DFT results

V2AlC MAX phase [No. 194] was studied in PET-OMAD-S (machine-learned potential), where its V/N equals 12 Å^3/atom.
Y3MgTl2 [No. 164] was studied in DFT (LDA), where its V/N equals 25 Å^3/atom.
AlB3N4 [No. 215] was studied in DFT-PBEsol, where its V/N equals 7 Å^3/atom.
ZrTiGe [No. 160] was studied in DFT-r2SCAN, where its V/N equals 20 Å^3/atom.
Li2CN2 [I4/mmm] (at 9 GPa) was studied in PET-OMat-S (machine-learned potential), where its V/N equals 10 Å^3/atom. When Li2CN2 (I4/mmm) at ambient pressure is measured, the volume is 11.78 Å³/atom (diffraction).
Within DFT-PBE, GaSbBP3 [P3m1] is found to have a V/N of 20 Å^3/atom.
Within DFT (LDA), Heusler NbRu2Al (under 12 GPa) is found to have a V/N of 14 Å^3/atom. In the lab, NbRu2Al (Fm-3m) at ambient pressure shows a volume of 14.43 Å³/atom (diffraction).
InGaAlP3 [No. 156] was studied in r²SCAN+D3(BJ), where its V/N equals 22 Å^3/atom.